Computed values

[r2SCAN+D4] lacunar spinel GaNb4S8: volume = 19.2 Å³/atom; vs expt.: volume = 19.15 Å³/atom (50 K, diffraction)
[vdW-DF3-opt2] rocksalt niobium monocarbide: isotropic shear modulus = 211 GPa, isotropic Young's modulus = 517 GPa, isotropic Poisson's ratio = 0.223, elastic constant C11 = 695 GPa, elastic constant C12 = 120 GPa, elastic constant C13 = 120 GPa; vs expt.: shear modulus = 167 GPa (average shear modulus), Young's modulus = 429 GPa (polycrystal, 300 K, nanoindentation), Poisson's ratio = 0.21 (fcc), C11 = 620 GPa (rock salt, single crystal), C12 = 200 GPa (rock salt, single crystal)
[LAK] chalcopyrite cadmium tin phosphide (space group I-42d): longitudinal speed of sound = 4.78 km/s, transverse speed of sound = 2.65 km/s, Debye temperature = 291 K; vs expt.: Debye temperature = 264 K (chalcopyrite)
[CAM-B3LYP] cesium triborate (space group P2_12_12_1), on the r2SCAN structure: calculated least direct gap = 10.33 eV; vs expt.: optical gap = 7.42 eV (absorption edge)
[G0W0@HSE06] Hg3Se2Br2 (space group C2/m), on the r2SCAN+rVV10 structure: calculated least direct gap = 3.07 eV; vs expt.: band gap = 2.22 eV (direct)
[r2SCAN+D3] hexagonal diiron phosphide: volume = 10.8 Å³/atom; vs expt.: volume = 10.77 Å³/atom (diffraction)
[r2SCANh] B2 cesium iodide: calculated least direct gap = 5.13 eV; vs expt.: band gap = 6.2 eV
[HSEsol] BaEr2ZnO5 (space group Pnma) (remark: 4f levels left out): calculated least direct gap = 4.67 eV
[HSE06+D3] nickel monoboride (space group Cmcm): lattice constant a = 2.830 Å, lattice constant b = 7.296 Å, lattice constant c = 2.937 Å; vs expt.: a = 2.93 Å (oC8, on the paper's own axes)
[r2SCANh] scandium aluminate perovskite: formation energy = -3.61 eV/atom
[revPBE+D3] spinel zinc cobaltite (remark: the highest of several): LO phonon at Γ = 647 cm⁻¹
[DFT-PBEsol] cubic BaSnO3 (space group Pm-3m): longitudinal speed of sound = 6.24 km/s, transverse speed of sound = 3.66 km/s, Debye temperature = 502 K; vs expt.: longitudinal speed of sound = 6373 m/s (ceramic, 95% dense, ultrasonic pulse-echo), transverse speed of sound = 3.814 km/s (polycrystal, 95% dense, ultrasonic pulse-echo), Debye temperature = 522 K (polycrystal, 95% dense, from elastic constants, ultrasonic pulse-echo sound speeds)